According to optB86b-vdW, FeSi2 (Cmce) has a net magnetic moment of 0.00 μB/atom.
According to r2SCAN+D4, monoclinic Eu2W3O12 (C2/c) has a net magnetic moment of 0.71 μB/atom.
According to DFT (LDA), cubic Co3O4 (remark: in its own antiferromagnetic order) has a net magnetic moment of 0.00 μB/atom.
According to r2SCAN+rVV10, tetragonal ZrAu2 (I4/mmm) (remark: in its own antiferromagnetic order) has a net magnetic moment of 0.00 μB/atom.
According to vdW-DF-cx, L12 Fe3Pt has a net magnetic moment of 2.08 μB/atom. In experiments on it, the saturation moment per atom is 2.2 μB (Cu3Au (L1_2) type, ordered, extrapolated to 0 K, magnetization).
According to rev-vdW-DF2, pyrite-type RhSe2 has a net magnetic moment of 0.00 μB/atom.
At the RPBE level, blue bronze K3Mo10O30 shows a net magnetic moment of 0.00 μB/atom.
According to MS2, orthorhombic CaMn2O4 (Pbcm) (remark: in its own antiferromagnetic order) has a net magnetic moment of 0.00 μB/atom.
According to OFR2, C15 LuFe2 has a net magnetic moment of 1.01 μB/atom. In the lab, it shows a saturation moment per atom of 0.99 μB (C15).
At the DFT (r2SCAN) level, Pd2HfIn (Fm-3m) shows a net magnetic moment of 0.00 μB/atom.
According to PBE+D3, monoclinic Bi3FeMo2O12 (remark: D3 may have made this false; in its own antiferromagnetic order) has a net magnetic moment of 0.00 μB/atom.
At the HSE06+D3 level, trippkeite CuAs2O4 shows a net magnetic moment of 0.14 μB/atom. Experiment gives it a saturation moment per atom of 0.15 μB (tetragonal trippkeite (schafarzikite type), 1.85 K, SQUID magnetization).
At the hybrid DFT (HSE06) level, tetragonal YNi2B2C (I4/mmm) shows a net magnetic moment of 0.00 μB/atom.
According to r2SCAN0, Pb4FeSb6S14 (P21/c) (remark: in its own antiferromagnetic order) has a net magnetic moment of 0.00 μB/atom.
According to RPBE, fluorite UO2 has a net magnetic moment of 0.67 μB/atom.
According to optB88-vdW, inverse Heusler Fe2CoSi has a net magnetic moment of 1.24 μB/atom. Experimentally, it has a saturation moment per atom of 1.248 μB (inverse Heusler Xa (Hg2CuTi type)).
At the PBE+D3 level, CuAl2O4 spinel shows a net magnetic moment of 0.14 μB/atom.
According to rev-vdW-DF2, La5Ge3 (P63/mcm) has a net magnetic moment of 0.00 μB/atom.
According to DFT (r2SCAN), monoclinic CuCd(SeO3)2 (P2_1/c) (remark: in its own antiferromagnetic order) has a net magnetic moment of 0.00 μB/atom.
At the BLYP level, orthorhombic Mn3B4 (Immm) shows a net magnetic moment of 0.31 μB/atom.
At the HSEsol level, pyrite FeS2 shows a net magnetic moment of 0.00 μB/atom.
At the optB88-vdW level, inverse Heusler Fe2CoGa shows a net magnetic moment of 1.28 μB/atom. When Fe2CoGa (L2_1, Fm-3m) is measured, the saturation moment per atom is 1.27 μB.
At the vdW-DF2 level, tetragonal Mo5Si3 shows a net magnetic moment of 0.00 μB/atom.
According to revPBE+D3, tetragonal LuNi2B2C (I4/mmm) has a net magnetic moment of 0.00 μB/atom.
According to rev-vdW-DF2, V6O13 (C2/m) (remark: in its own antiferromagnetic order) has a net magnetic moment of 0.00 μB/atom.
According to revPBE+D3, monoclinic CeWO4Cl (Pc) (remark: D3 may have made this false) has a net magnetic moment of 0.14 μB/atom.
According to BLYP, γ′-Fe4N has a net magnetic moment of 2.01 μB/atom. Experiment gives it a saturation moment per atom of 1.78 μB.
According to rVV10, cubic Ba2NiWO6 (Fm-3m) (remark: in its own antiferromagnetic order) has a net magnetic moment of 0.00 μB/atom.
According to vdW-DF2, orthorhombic GdAlO3 (remark: in its own antiferromagnetic order) has a net magnetic moment of 0.00 μB/atom.
According to PBE+U, calcite-type FeBO3 (remark: in its own antiferromagnetic order) has a net magnetic moment of 0.00 μB/atom.
According to DFT-PBE, perovskite NaMnF3 (remark: in its own antiferromagnetic order) has a net magnetic moment of 0.00 μB/atom.
According to revTPSS, tetragonal Cr5B3 (I4/mcm) has a net magnetic moment of 0.00 μB/atom.